{"compound": "CaZrSiO₅", "space_group": "P1̄, No. 2", "method": "DFT-r2SCAN", "incompressibility [GPa]": 116}
{"compound": "Te", "space_group": "I4₁/amd, No. 141", "method": "DFT-PBE", "crystallographic density D_x [g/cm^3]": 6.59, "decomposition energy (negative if stable) [meV/atom]": 218, "E_coh [eV/atom]": 2.20, "Fermi-level density of states [per eV per atom]": 0.72, "experiment": "Te (P3121): cohesive energy = 47 kcal/mol; Te (amorphous): density = 6 g/cm³ (293 K)"}
{"compound": "delafossite AgCrO2", "space_group": "R-3m", "method": "r²SCAN+U+rVV10", "mean atomic volume [Å³ per atom]": 11.8, "experiment": "volume = 11.90 Å³/atom (diffraction)"}
{"compound": "double perovskite Sr₂CrReO₆", "space_group": "I4/m, No. 87", "method": "r²SCAN+U", "mean atomic volume [Å³ per atom]": 11.9}